| crystal | space group | case | functional | remark | result | observed |
|---|---|---|---|---|---|---|
| Li1 Pb3 | I4/mmm, tetragonal | - | RPBE | +1.14 eV on another face | RPBE adsorption energy difference ΔE_H − ΔE_OH 0.80 eV | - |
| Bi4 Cu4 O32 S1 W7 | P1, triclinic | - | r2SCAN | - | formation energy per atom -1.8 eV per atom | - |
| Cu2 Hg1 Se2 Sn1 Te2 | C2, monoclinic | (001) face | r2SCAN+rVV10 | - | specific surface energy 0.5 J/m² | - |
| Ba1 Mg1 O8 Si2 Sr2 | P-3m1, trigonal | - | HSE06 | - | formation energy per atom -3.1 eV per atom | - |
| Fe1 N24 Si17 | Pm, monoclinic | - | r2SCAN | - | theoretical electronic band gap 0.4 eV | - |
| Cu2 S2 Sn1 Te2 Zn1 | C2, monoclinic | - | r2SCAN+rVV10 | - | mean atomic volume 24 Å³ per atom | - |
| Tm2N | R-3m | - | r2SCAN | 4f moments left out; the magnetic order is undecided | largest site-resolved magnetic moment 0.08 μ_B; magnetic polarization J 0.00 T; absolute DOS spin polarization at EF 0.00 %; energy of the lowest non-ferromagnetic order relative to the ferromagnetic state -3 meV per magnetic atom | - |
| Lu7Ru2Te2 | Imm2 | - | r2SCAN | - | mean atomic volume 25 Å³ per atom | - |
| Hf2TiO6 | P42/mnm | - | HSE06 | - | theoretical Eg^dir 4.41 eV; density ρ 7.84 g/cc; energy relative to competing phases 52 meV atom⁻¹ | - |
| O29 W10 | P2/m, monoclinic | - | r2SCAN | - | net magnetization 0.0 μ_B/atom | - |
| Ba4ZnO | Cmcm | - | r2SCAN | - | shear modulus 6 GPa; tensile modulus 15 GPa | - |
| Mg1 N3 Zr2 | C2/m, monoclinic | (10-1) face | r2SCAN | - | E_vac − EF 2.2 eV | - |
| O7 Pa2 Pb2 | Fd-3m, cubic | - | HSE06 | - | theoretical electronic band gap 2.7 eV | - |
| Ga2TeS2 | I41md | - | HSE06 | - | theoretical Eg^dir 3.17 eV; theoretical band gap including spin-orbit coupling 2.94 eV | - |
| In5 K1 S8 | C2/m, monoclinic | - | r2SCAN | - | electronic contribution to the dielectric constant from r2SCAN 6.11 | - |
| Rh5Sn | Cmmm | - | r2SCAN | - | mean atomic volume 15 Å³ per atom | - |
| As2 Cu1 Ga3 Te2 | P-4m2, tetragonal | interstitial O (O(i)) | the study of a defect (r2SCAN+rVV10, against HSE06's band edges) | - | ΔEf of the defect at midgap under optimal growth conditions for its formation 1.92 eV; ΔEf of the interstitial (EF at mid-gap, μ of the pure element) -1.07 eV | - |
| Al31SbN32 | P-43m | - | r2SCAN | - | density ρ 3.42 g/cc; energy relative to competing phases 95 meV atom⁻¹; crystal binding energy relative to isolated atoms 5.66 eV per atom | - |
| Cd5 Se4 Te1 | Imm2, orthorhombic | neutral Cd vacancy (V(Cd)), Cd-rich conditions | r2SCAN+rVV10 | - | E_form 2.9 eV | - |
| Bi2 Ca1 Mn2 | P2_1/m, monoclinic | - | r2SCAN+rVV10 | - | largest site-resolved magnetic moment 4.34 μ_B; magnetic polarization J 0.00 T; energy of the lowest non-ferromagnetic order relative to the ferromagnetic state -121 meV per magnetic atom | Bi2 Ca1 Mn2 (trigonal CaAl2Si2-type, P-3m1): ordered moment = 3.85 μB (for Mn, neutron diffraction) |
| Cu1 S7 Si1 Y3 | P6_3, hexagonal | - | r2SCANh | - | theoretical Eg^dir 2.90 eV; theoretical band gap including spin-orbit coupling 2.68 eV; density ρ 4.02 g/cc; energy relative to competing phases -30 meV atom⁻¹ | density = 4.069 g/cm³ (hexagonal, X-ray density) |
| B4 Co5 Mg2 | Fmmm, orthorhombic | (010) face | r2SCAN | - | specific surface energy 2.0 J/m² | - |
| Ca2 Cl2 Se1 | P-3m1, trigonal | - | r2SCAN+rVV10 | - | shear modulus 16 GPa; tensile modulus 41 GPa | - |
| Ba3 Ir2 O9 | R-3m, rhombohedral | (11-20) face, slab: large | RPBE | - | RPBE adsorption energy of CH3 0.07 eV | - |